ordered W₀.₅Mo₀.₅O₃ (No. 99), neutral oxygen monovacancy (V(O)) (next to 1 Mo), pure-element reservoirs, 32-atom supercell; GGA-PBEsol; formation energy: 2.89 eV
CuPt-ordered In₀.₅Ga₀.₅As (No. 160); GGA-PBE; volume: 26.7 Å³ per atom
niobium(IV) selenide (NbSe₂) (No. 194), 2D sheet, 5L; PBE+D3(BJ); work function: 5.56 eV [measured: NbSe2 (P63/mmc): work function 5.9 eV]
InGaAsP (No. 26), (010)-oriented surface, d_slab = 21.5 Å; GGA-PBE; electron affinity: 4.24 eV
KO4Br (No. 88), substitutional Rb impurity at the K site, 1/4 substitution; optB88-vdW (remark: doubtful: it includes the strain energy of another functional's geometry); substitution energy: 0.06 eV
ZrSiC₂ (No. 160), (112̄0)-oriented surface, d_slab = 4.9 Å; HSE; theoretical smallest direct gap: 0.507 eV
ordered Ga₀.₇₅Al₀.₂₅As (No. 115), silicon-on-gallium substitution (Si(Ga)) (site 2 of 2), +1% biaxial strain in the (001) plane, 1/12 doping; GGA-PBEsol; theoretical widest gap near the Fermi level: 0.536 eV; theoretical gap between filled and empty levels: 0.000 eV [measured: Ga0.75Al0.25As (alloy, F-43m): band gap 1.81 eV (film, 300 K, direct, reflectivity)]
ordered Mg₀.₅Hg₀.₅S (No. 115); GGA-PBEsol; mean electron effective mass: 0.15 electron masses
ordered Ge₀.₂₅Si₀.₇₅O₂ (No. 5), tin-on-silicon substitution (Sn(Si)) (site 1 of 2), substituted fraction x = 1/6; GGA-PBEsol; theoretical widest gap near the Fermi level: 3.921 eV; theoretical gap between filled and empty levels: 3.921 eV
MgZnSiGeO₆ (No. 146), neutral germanium monovacancy (V(Ge)), pure-element reservoirs, 40-atom supercell; GGA-PBE; formation energy: 9.53 eV
LaYAl₂O₆ (No. 155), neutral yttrium on the lanthanum site (Y(La)), supercell of 40 atoms; GGA-PBEsol; mean outward shift of the defect site's first shell of neighbours: -0.106 Å; largest shift of a host atom: 0.106 Å
Zr₆CoAl₂ (No. 189); GGA-PBE; density of states within about 0.4 eV of the Fermi level: 1.036 states/eV per atom
tetragonal hafnium dioxide, +1% biaxial strain in the (001) plane; GGA-PBE; theoretical widest gap near the Fermi level: 4.410 eV; theoretical gap between filled and empty levels: 4.410 eV [measured: unstrained HfO2 (monoclinic, P21/c): band gap 5.7 eV]
InAlNSb (No. 160), selenium-on-antimony substitution (Se(Sb)), substituted fraction x = 1/7; r²SCAN; substitution energy: -1.77 eV
ZrTiP2Cl2 (Pmm2), sheet, 1 layer; DFT-LDA; theoretical band gap: 0.00 eV
FeNi2 (P2/m); PET-OMat-S (machine-learned potential); bulk modulus: 166 GPa